With r2SCAN+U fit to orders, Monte Carlo, we obtain for cobalt(III) fluoride (CoF₃) in Ibam a Néel temperature from energy mapping of 511 K. In experiments on CoF3 (R-3c), the Néel temperature is 460 K (Mössbauer spectroscopy).
Calculations on RuGa₂ in P6₂22 (without spin polarization) with r2SCAN yield a calculated density of 9.50 g/cm^3, a cohesive energy per atom of 4.40 eV per atom and a DOS at EF of 0.005 per eV per atom.
Calculations on V3Co2Sb3 in I-4m2 with a learned potential, on a structure that the potential relaxed and DFT didn't yield a mean atomic volume of the structure optimised with a machine-learned potential and not with DFT of 17.64 Å^3/atom, a ΔEf with both energy and relaxation from an ML potential instead of DFT of -0.111 eV per atom and a ML-potential decomposition energy (negative if stable, structure relaxed by the potential and not by DFT) of 169 meV atom⁻¹.
With r2SCAN, we obtain for La₂Co₇O₂S₈ in P4̄m2 a maximum local magnetic moment of 2.25 μ_B, a magnetization of 0.00 T and an E(lowest non-FM order) − E(FM) of -173 meV per magnetic atom.
With r2SCAN, we obtain for Ta₃ReS₆ in Pm a V/N of 17.4 Å^3/atom.
Calculations on Cs₂CuH₃ in P6₃/mmc with HSEsol yield a net magnetization of 0.00 μ_B/atom.
With r2SCAN, we obtain for hexagonal Laves phase ZrV₂ a calculated density of 6.28 g/cm^3, a decomposition energy ΔEd (compound minus competing phases) of 48 meV atom⁻¹, a cohesive energy per atom of 4.96 eV per atom and a DOS at EF of 1.14 per eV per atom. When ZrV2 (Fd-3m) is measured, the density is 6.4 g/cm³.
With r2SCAN+U, we obtain for FeReSiO7 in R3 a net magnetization of 0.00 μ_B/atom.
Calculations on KHg₄F₅ in I4/mmm with r2SCAN yield a V/N of 18.3 Å^3/atom.
Calculations on silver(I) molybdate (Ag₂MoO₄) in Fd3̄m with r2SCAN+rVV10 yield a V/N of 14.1 Å^3/atom. In experiments on it, the volume is 14.45 Å³/atom (298 K, diffraction).
Calculations on Hf₂Ta₂Sn in R3̄m with r2SCAN yield a calculated density of 13.83 g/cm^3, a decomposition energy ΔEd (compound minus competing phases) of 242 meV atom⁻¹, a cohesive energy per atom of 6.37 eV per atom and a DOS at EF of 0.84 per eV per atom.
With PBE, we obtain for LiThTl in P6₃/mmc a V/N of 25.1 Å^3/atom.
Calculations on V4O4Cl in Pmmn with r2SCAN+rVV10 yield a net magnetization of 0.00 μ_B/atom.
With r2SCAN0, we obtain for CsBeF₃ in Cmc2₁ a calculated bandgap of 10.14 eV.
Calculations on Na₂V₂OS₂ in I4/mmm (transition: Néel) with r2SCAN linear response yield a θCW (linear response) of -1018 K, a linear-response magnon bandwidth W of 226 meV and a spin-wave velocity vsw from linear-response theory of 57.1 km s⁻¹.
Calculations on SrMoSiN4 in I-4 with PBE yield a calculated bandgap of 2.20 eV.
Calculations on Cs2AgCuBr6 in I4/mmm with HSEsol yield a calculated bandgap of 0.56 eV.
With DD-r2SCANH with spin-orbit coupling, we obtain for ZnHfN₂ in P3m1 a minimum direct energy gap less the fundamental gap with the dielectric-dependent hybrid DD-r²SCANH of 0.37 eV.
With r2SCAN, we obtain for Li₃NpN₃ in Pm3̄m a maximum local magnetic moment of 1.21 μ_B, a magnetization of 0.00 T and an E(lowest non-FM order) − E(FM) of -63.8 meV per magnetic atom.
With r2SCAN+rVV10, we obtain for Mn(OH)₃·H₂O in Pc a calculated Eg^dir of 1.36 eV.
With r2SCAN+rVV10, we obtain for Sc₂SI₂ in R3̄m a V/N of 26.1 Å^3/atom.
Calculations on TlPaF₆ in R3̄m with r2SCAN yield an ε∞ (r2SCAN) of 2.49.
With PBEsol, we obtain for Bi₄O₅Se in C2/m a calculated density of 9.39 g/cm^3.
With DD-r2SCANH with spin-orbit coupling, we obtain for LuGaWO₆ in P312 a minimum direct energy gap less the fundamental gap with the dielectric-dependent hybrid DD-r²SCANH of 0.08 eV.
With r2SCAN, we obtain for magnesium tetraphosphide (MgP₄) in C2/c a V/N of 19.7 Å^3/atom. Experiment gives MgP4 (P21/c) a volume of 19.46 Å³/atom (diffraction).
With RPBE against the same structure, we obtain for Ca2Si in Fm-3m (compare: structure) a RPBE energy above the lower-energy polymorph in the attempt's report of 1 meV atom⁻¹.
Calculations on Er₃NiAl₂Si₃ in Amm2 with r2SCAN (remark: 4f moments left out) yield a net magnetization of 0.00 μ_B/atom.
With r2SCAN, we obtain for KBa₂Zn₂N₃ in I4/mmm a V/N of 21.9 Å^3/atom.
Calculations on RbSc2F7 in P4/mmm with HSE06 yield a calculated bandgap of 8.63 eV.
With r2SCAN, we obtain for BaAgP in P6₃/mmc an ε∞ (r2SCAN) of 10.77.
Calculations on Rb₂TaNbO₆ in Pmm2 with r2SCAN yield a calculated density of 5.54 g/cm^3, a decomposition energy ΔEd (compound minus competing phases) of 22 meV atom⁻¹ and a cohesive energy per atom of 6.06 eV per atom.
Calculations on CuNiO(PO4) in C2/m with r2SCAN yield a V/N of 11.2 Å^3/atom.